Computed values

We ran r²SCAN on Cl_Se in O2Sc2Se (space group I4/mmm, tetragonal) (1 in 5) and found that its unit-cell parameter a is 3.625 angstrom, its lattice parameter c is 11.23 angstrom, its doped-site bond distance d_avg, averaged over the 22 nearest neighbours is 3.336 angstrom and its atomic volume change ΔΩ/Ω0 is -0.030 %.
When AlAsGaP (space group Cm, monoclinic) is calculated with GGA-PBEsol, the unit-cell parameter a is 6.809 angstrom, the cell length b is 3.932 angstrom, the lattice parameter c is 6.815 angstrom, the theoretical density is 3.911 g/cm³, the avg. NN distance rNN is 2.388 angstrom and the mean Ga–neighbor distance (4 nearest neighbors) is 2.406 angstrom.
When Sn_Sb (next to 3 Al and 1 In) in AlInSb2 (space group R3m, rhombohedral) (1 in 14) is calculated with GGA-PBE, the unit-cell parameter a is 4.533 angstrom, the lattice parameter c is 22.35 angstrom, the doped-site bond distance d_avg, averaged over the 4 nearest neighbours is 2.728 angstrom and the atomic volume change ΔΩ/Ω0 is -0.072 %.
We ran PBE+D3(BJ) on Sn substituting for In in InGa3Se4 (space group P3m1) (1 in 4) and found that its unit-cell parameter a is 3.842 angstrom, its lattice parameter c is 16.11 angstrom, its doped-site bond distance d_avg, averaged over the 4 nearest neighbours is 2.659 angstrom and its atomic volume change ΔΩ/Ω0 is -0.102 %.
When Ge_Al in delafossite AgAlO2 (space group R-3m, rhombohedral) (1 in 7) is calculated with GGA-PBE, the unit-cell parameter a is 2.910 angstrom, the lattice parameter c is 18.98 angstrom, the doped-site bond distance d_avg, averaged over the 6 nearest neighbours is 1.937 angstrom and the atomic volume change ΔΩ/Ω0 is 2.456 %.
When InAl5As6 (space group Cm) is calculated with GGA-PBEsol, the unit-cell parameter a is 15.07 angstrom, the cell length b is 4.056 angstrom, the lattice parameter c is 9.676 angstrom and the conventional unit cell angle β is 105.8 °.
When GaNW3 (space group Pm-3m, cubic) is calculated with GGA-PBEsol, the unit-cell parameter a is 4.084 angstrom.
We ran GGA-PBEsol on Ga substituting for Si (site 1 of 2) in GeSi3O8 (space group P2/m) (1 in 12) and found that its unit-cell parameter a is 4.270 angstrom, its cell length b is 2.748 angstrom, its lattice parameter c is 8.566 angstrom, its doped-site bond distance d_avg, averaged over the 6 nearest neighbours is 1.925 angstrom and its atomic volume change ΔΩ/Ω0 is 1.729 %.
We ran GGA-PBEsol on PdPtSn8 (space group C222, orthorhombic) and found that its unit-cell parameter a is 6.429 angstrom, its cell length b is 11.42 angstrom, its lattice parameter c is 6.408 angstrom, its theoretical density is 8.836 g/cm³, its avg. NN distance rNN is 2.783 angstrom and its shortest interatomic distance d_min is 2.781 angstrom.
When Zr_Nb in rock salt CNb (1 in 16) is calculated with GGA-PBEsol, the unit-cell parameter a is 4.461 angstrom, the doped-site bond distance d_avg, averaged over the 6 nearest neighbours is 2.260 angstrom and the atomic volume change ΔΩ/Ω0 is 0.877 %.
We ran GGA-PBEsol on Cd substituting for Zn (site 5 of 6) in Zn6S5Se (space group P3m1) (1 in 18) and found that its unit-cell parameter a is 3.837 angstrom, its lattice parameter c is 18.84 angstrom, its doped-site bond distance d_avg, averaged over the 4 nearest neighbours is 2.521 angstrom and its atomic volume change ΔΩ/Ω0 is 1.589 %.
We ran r²SCAN on Cd_Al in zinc blende AlN (1 in 27) and found that its unit-cell parameter a is 4.393 angstrom, its doped-site bond distance d_avg, averaged over the 4 nearest neighbours is 2.153 angstrom and its atomic volume change ΔΩ/Ω0 is 1.760 %.
We ran GGA-PBEsol on MgN2Si (space group P3m1, trigonal) and found that its unit-cell parameter a is 3.086 angstrom and its lattice parameter c is 5.272 angstrom.
When a (010) film of InSb (about 9 Å thick) is calculated with DFT-LDA, the unit-cell parameter a is 3.111 angstrom, the cell length b is 5.814 angstrom, the avg. NN distance rNN is 2.954 angstrom and the thickness between the outermost atoms is 5.879 angstrom.
When AsGa2P (space group P3m1, trigonal) is calculated with GGA-PBEsol, the unit-cell parameter a is 3.909 angstrom, the lattice parameter c is 6.448 angstrom, the theoretical density is 4.775 g/cm³, the avg. NN distance rNN is 2.382 angstrom and the shortest interatomic distance d_min is 2.365 angstrom.
When In substituting for Ge in Si3GeC4 (space group P-43m) (1 in 4) is calculated with GGA-PBE, the unit-cell parameter a is 4.466 angstrom, the doped-site bond distance d_avg, averaged over the 4 nearest neighbours is 2.152 angstrom and the atomic volume change ΔΩ/Ω0 is 2.141 %.
We ran GGA-PBEsol on Sb substituting for Si in olivine-type Mn2SiS4 (space group Pnma) (1 in 4) (remark: not the ground state) and found that its unit-cell parameter a is 12.52 angstrom, its cell length b is 7.185 angstrom, its lattice parameter c is 5.989 angstrom, its doped-site bond distance d_avg, averaged over the 4 nearest neighbours is 2.543 angstrom and its atomic volume change ΔΩ/Ω0 is 0.335 %.
When Se5Te (space group P1, triclinic) is calculated with GGA-PBEsol, the unit-cell parameter a is 4.076 angstrom, the cell length b is 6.631 angstrom and the lattice parameter c is 6.650 angstrom.
As measured, AlTaO4 (alumotantite, Pbcn) has a density of 7.47 g/cm³. When AlTaO4 (space group Cmmm) is calculated with GGA-PBE, the unit-cell parameter a is 6.427 angstrom, the cell length b is 6.573 angstrom, the lattice parameter c is 3.001 angstrom, the theoretical density is 7.125 g/cm³, the avg. NN distance rNN is 1.958 angstrom and the mean Ta–neighbor distance (6 nearest neighbors) is 1.990 angstrom.
When Cu_Ge in Co4GeSi3 (space group R3, rhombohedral) (1 in 4) is calculated with GGA-PBE, the unit-cell parameter a is 6.302 angstrom, the lattice parameter c is 7.847 angstrom, the doped-site bond distance d_avg, averaged over the 13 nearest neighbours is 2.572 angstrom and the atomic volume change ΔΩ/Ω0 is -0.104 %.
We ran rVV10 on Ge4SSe3 (space group Pm, monoclinic) and found that its unit-cell parameter a is 4.507 angstrom, its cell length b is 3.889 angstrom, its lattice parameter c is 11.13 angstrom and its conventional unit cell angle β is 90.45 °.
In experiments on GaTe (C2/m), a = 17.404, b = 4.077, c = 10.456 Å (on the paper's own axes). We ran PBE+D3(BJ) on monoclinic GaTe and found that its unit-cell parameter a is 17.09 angstrom, its cell length b is 4.107 angstrom and its lattice parameter c is 10.35 angstrom.
We ran r²SCAN on As_S in rhombohedral Cr2S3 (space group R-3, rhombohedral) (1 in 18) and found that its unit-cell parameter a is 5.974 angstrom, its lattice parameter c is 16.71 angstrom, its doped-site bond distance d_avg, averaged over the 4 nearest neighbours is 2.516 angstrom and its atomic volume change ΔΩ/Ω0 is 0.285 %.
We ran r²SCAN on CoNiSi4 (space group R-3m, rhombohedral) and found that its unit-cell parameter a is 3.767 angstrom, its lattice parameter c is 18.50 angstrom, its theoretical density is 5.039 g/cm³, its avg. NN distance rNN is 2.290 angstrom and its shortest interatomic distance d_min is 2.275 angstrom.